Formula & Symmetry & Case & Functional & Remark & Result & measured \\
\hline
Ga2Al2NAs3 & P-4m2 & - & r²SCAN50 & - & calculated E_g (direct) 3.475 eV & - \\
Mn-Al compound MnAl6 & Cmcm, No. 63 & -2.4% uniaxial strain along [010] & r²SCAN & - & electronic DOS in a window of about ±0.4 eV centered on the Fermi energy 0.294 states/eV per atom; ΔE vs. the undeformed cell 5.211 meV atom⁻¹; uniaxial stress (tension positive) -4.694 GPa & - \\
Co-Ni-Zn compound CoNi2Zn & P4/mmm, No. 123 & - & WC & - & magnetic moment per atom 0.62 Bohr magnetons per atom & - \\
Ir-Al compound IrAl & P2_13, No. 198 & - & DFT-LDA & doubtful: it includes the strain energy of another functional's geometry & formation energy -0.76 eV/atom & IrAl (Pm-3m): formation enthalpy = -185 kJ/mol (give or take 0.018, by direct synthesis calorimetry) \\
Rb2PdNiH6 & P-3m1 & - & r²SCAN & - & formation energy -0.25 eV/atom & - \\
silver copper chloride (AgCu2Cl4) & P-42m, No. 111 & at 1 GPa & BEEF-vdW & - & spectral reflectance at 589 nm 5.726 %; real part of the complex refractive index at 589 nm 1.623; extinction coefficient at 589 nm 0.079; real part of the complex refractive index at 193 nm 2.253; extinction coefficient at 193 nm 0.344 & - \\
RbAuF4 & P4/mmm & at 5 GPa & DFT-LDA & - & electronic DOS in a window of about ±0.2 eV centered on the Fermi energy 0.153 states/eV per atom & - \\
manganese nickel germanide (MnNiGe4) & P4/mmm, No. 123 & - & GGA-PBEsol & - & volume per atom 14.7 A^3/atom & - \\
CuGaSi2O6 & R3, No. 146 & - & HSE & - & calculated E_g (direct) 2.678 eV & - \\
thallium cobalt fluoride (TlCoF3) & P4/mmm, No. 123 & - & DFT-LDA & - & electronic DOS in a window of about ±0.4 eV centered on the Fermi energy 0.734 states/eV per atom; largest atomic spin magnetic moment 2.569 Bohr magnetons & - \\
W-Mn-Ni compound WMn2Ni & P4/mmm, No. 123 & - & MACE-MPA-0 (machine-learned potential) & without LO-TO splitting & top zone-centre optical mode 242 cm⁻¹ & - \\
Cs-K-In-Bi compound CsKInBi & R3m, No. 160 & at 0.5 GPa & HSE & - & a-axis lattice constant 5.312 Å; cell parameter along the c axis 21.31 Å; volumetric mass density 4.743 g/cc; ⟨d_NN⟩ 3.416 Å; shortest Cs–X distance (X in the first shell) 3.704 Å; longest Cs bond length in the first coordination shell 3.888 Å & - \\
Pt-Pd-Ag compound PtPd6Ag & P4/mmm, No. 123 & - & PET-OMat-S (machine-learned potential) & - & lowest zone-centre optic mode frequency (negative when imaginary) 88.93 cm⁻¹ & - \\
Nb-Co-Ni compound NbCoNi & Cmcm, No. 63 & - & MACE-MPA-0 (machine-learned potential) & - & lowest zone-centre optic mode frequency (negative when imaginary) 99.84 cm⁻¹ & - \\
Sr4Ir4Ga2PbGe & I4mm, No. 107 & - & PET-OMAD-S (machine-learned potential) & - & elastic constant C44 26.24 GPa; Voigt-Reuss-Hill Poisson ratio ν_VRH 0.205; longitudinal acoustic velocity (polycrystalline average) 3.181 km/s; S-wave velocity of the polycrystalline material 1.937 km/s; elastic Debye temperature θ_D 222.2 K & - \\
LiSnNO & Pmmn, No. 59 & - & GGA-PBEsol & without LO-TO splitting & top zone-centre optical mode 695 cm⁻¹ & - \\